DFT results

| Compound | Space group | Case | Functional | Remark | Calculated smallest direct gap [eV] | measured |
|---|---|---|---|---|---|---|
| CuAlSe2 | P-4m2, #115 | lattice fixed to that of CuAlS2 | PBEsol+D3 | - | 1.577 | unstrained CuAlSe2 (I-42d): band gap = 2.61 eV (diffuse reflectance) |
| SnGe2SiO8 | C2/m, #12 | - | mBJ | - | 3.809 | - |
| BaO | F-43m, #216 | - | DD-r2SCANH | - | 5.834 | BaO (NaCl type, Fm-3m): smallest direct gap = 3.98 eV (single crystal, 2 K, direct gap at X point) |
| PbSr3S4 | P4/mmm, #123 | lattice fixed to that of BaSr3S4 | DD-r2SCANH | - | 2.572 | - |
| MgCdZn2O4 | I-4m2, #119 | +3% biaxial (001) strain at constant perpendicular cell length | DFT (LDA) | - | 1.963 | - |
| Pb5Se3Te2 | Immm, #71 | external pressure of 2 GPa | r2SCAN+rVV10 | - | 0.469 | - |
| GaAl3N3P | Amm2, #38 | external pressure of 10 GPa | LAK | - | 0.184 | - |
| Sc3InN4 | Cmmm, #65 | - | HSE03 | - | 1.641 | - |
| ScIn2GaN4 | Pmm2, #25 | - | DFT-HSE06 | - | 1.491 | - |
| Cu3AgCl4 | I-42m | -1.6% biaxial strain in the (001) plane | evGW@r2SCAN | - | 2.177 | - |
| B2PAs | I-42d, #122 | +1.6% biaxial (100) strain at constant perpendicular cell length | DFT-HSE06 | - | 2.108 | - |
| CsMgBr3 | P63/mmc, #194 | lattice fixed to that of CsMgCl3 | DD-r2SCANH | - | 7.149 | - |
| GaAlAsSb | Pmm2, #25 | - | r2SCAN+SOC | - | 0.533 | - |
| HfTiSnO6 | P312, #149 | external pressure of 1.5 GPa | DFT-HSE06 | - | 4.154 | - |
| Y2ScInN4 | Cmmm, #65 | -3% [010] uniaxial strain | RS-DDH | - | 1.504 | - |
| Pb3O4 | Pbam | - | M06-SX | - | 2.775 | - |
| CsInBr2 | R-3m, #166 | - | rev-vdW-DF2 | - | 2.778 | - |
| rhombohedral KNbO3 | R3m | - | TM | - | 3.392 | - |
| GeSi5 | I-4m2 | - | SCAN0 | - | 1.950 | - |
| LiIrS2 | R-3m | - | DFT (LDA) | - | 1.043 | - |
| Mg2CdHg4Se7 | R3m | - | HSE12s | - | 0.677 | - |
| GaAl2As3 | C2221, #20 | lattice fixed to that of GaAl2P3 | rMGGAC | - | 2.000 | - |
| MgBeGe2P4 | I-4 | - | PBEsol+D3(BJ) | - | 1.296 | - |
| La4Ti3O12 | R-3, #148 | +1.5% biaxial strain parallel to (0001) | DD-RSH-CAM | - | 5.510 | La4Ti3O12 (R-3): optical gap = 3.9 eV (at an unstated temperature, from a diffuse-reflectance Tauc plot, on a powder) |
| GaPSe4 | P-42c, #112 | external pressure of 1 GPa | HSEsol+SOC | - | 2.357 | - |
| thortveitite-type Sc2Ge2O7 | - | - | mTASK | - | 6.350 | - |
| BiSCl | P3m1, #156 | - | RS-DDH+SOC | - | 1.913 | BiSCl (SbSI type, Pnma): band gap = 1.89 eV |
| 15R-ZnS | - | +4.5% biaxial (0001) strain at constant perpendicular cell length | mBEEF | doubtful: a label or description may not fit the structure that was computed | 2.611 | ZnS (sphalerite, F-43m): band gap = 3.8 eV (p-type) |
| Ga2AlP2Sb | P3m1, #156 | external pressure of 3 GPa | DFT-HSE06 | - | 0.672 | - |
| Al2BP2As | P3m1, #156 | -1% biaxial strain parallel to (10-10) | GW (G0W0@r2SCAN) | - | 2.204 | - |
| CdZnS2 | P-4m2, #115 | external pressure of 1 GPa | PBE0 | - | 3.170 | - |
| Sc3In3HfSe8 | R-3m, #166 | - | DFT-HSE06 | - | 0.576 | - |